DFT results

| crystal | symmetry | case | experiment | functional | remark | result |
|---|---|---|---|---|---|---|
| BrH₄ILi₂O₂ | Pmm2 | +0.5% strain applied along the [001] axis | - | evGW@r2SCAN | - | computed energy gap 7.18 eV |
| IrPS | P2₁3 | - | - | DFT-PBEsol | - | formation enthalpy -0.85 eV/atom |
| Co₅Cu₆Pt | P6̄2m | - | - | MACE-MPA-0 (machine-learned potential) | - | transverse wave speed c_T in a polycrystalline solid 2.649 km s⁻¹; Debye temperature Θ_D from the average sound velocity 386.6 K |
| MnO₄Pd | P1̄ | - | - | optB88-vdW | - | computed energy gap 0.87 eV |
| burnt lime | P4₂/mnm | - | CaO (Fm-3m): band gap 7.0 eV | DD-RSH-CAM+SOC | - | computed energy gap 6.41 eV |
| Au2HgSiS3Se | Cm | - | - | DFT-PBEsol | doubtful: it relaxed to a cell whose proportions differ from the given one's by over 8% | formation enthalpy -0.20 eV/atom |
| Mg3Zn2Te5 | I-4m2 | +2.25% uniaxial strain along [001], other dimensions held | - | mBEEF | - | uniaxial stress (+ tensile, − compressive) 1.386 GPa |
| CuGeTi | I4/mmm | - | - | DFT-PBEsol | - | formation enthalpy -0.52 eV/atom |
| Cu2GaAlSe4 | I-4 | +5.4% shear strain between [110] and [001] | - | DFT-PBEsol | - | lowest zone-center optical phonon frequency (negative if imaginary) 61.91 1/cm |
| Bi₂SnZn | I4̄2d | +0.75% strain applied along the [001] axis | - | PET-OMat-S (machine-learned potential) | - | lowest zone-center optical phonon frequency (negative if imaginary) 34.96 1/cm |
| PdTa₂ | I4/mmm | - | - | DFT-HSE06 | - | density of states within about 0.2 eV of the Fermi energy 0.794 states/eV per atom; average electron speed at the Fermi level 4.356 10⁵ m/s |
| FePt₄Ru₃ | I4/mmm | - | - | MACE-MPA-0 (machine-learned potential) | not the ground state | bulk modulus K 281 GPa |
| Swarts reagent | Cmcm | - | - | HSE06+D3 | - | lowest zone-center optical phonon frequency (negative if imaginary) -170.7 1/cm |
| orthorhombic tungsten monoboride | - | +2.4% strain applied along the [010] axis | - | DFT-HSE06 | - | lowest zone-center optical phonon frequency (negative if imaginary) 141.9 1/cm |
| ordered Zr₀.₅Ti₀.₅O₂ | C2 | (001) biaxial strain, ε = -3% | - | DFT-PBEsol | - | E(ε) − E(0) 14.67 meV/atom; average of the two in-plane principal stresses (tension taken as positive) -6.242 GPa |
| BaCsF₃ | R3c | - | - | SevenNet-0 (machine-learned potential) | - | formation enthalpy -3.35 eV/atom |